First-principles data

Compound; Space group; Theory; Calculated band gap [eV]; experiment
monoclinic silver tetrachloroaluminate; Pc; r2SCAN+rVV10; 4.0; -
triclinic F5 Hg2 Nb1 O1; P1; r2SCAN+D4; 3.4; -
orthorhombic Cr1 F4 Li1; Cmmm; DFT-HSE06; 5.1; -
monoclinic C4 N4 Ni1 Pb1; P2/c; DFT-HSE06; 3.7; -
rhombohedral Cd1 Ga1 In1 S4; R3m; DD-r2SCANH with spin-orbit coupling; 1.9; Cd1 Ga1 In1 S4 (phase not stated): band gap = 2.58 eV (single crystal, 20 K, indirect, optical absorption edge)
rhombohedral F2 Li3 Mg1; R-3m; r2SCAN+rVV10; 0.0; -
trigonal Al1 Cl6 Ga1; P312; DD-RSH-CAM with spin-orbit coupling; 7.0; -
CuZrTaS5; Cmc21; DFT-HSE06; 0.7; -
tetragonal Cs2 In3; I4/mmm; r2SCAN+rVV10; 0.1; -
LaLu5Ru2Rh2; P4mm; DFT-r2SCAN; 0.0; -
hexagonal Mo1 Se4 W1; P-6m2; DFT-HSE06; 1.7; Mo0.5W0.5Se2 (monolayer, P63/mmc): optical gap = 1.57 eV (monolayer, 300 K, photoluminescence)
monoclinic O1 Pb4 Se3; P2_1/m; r2SCAN+rVV10; 0.8; -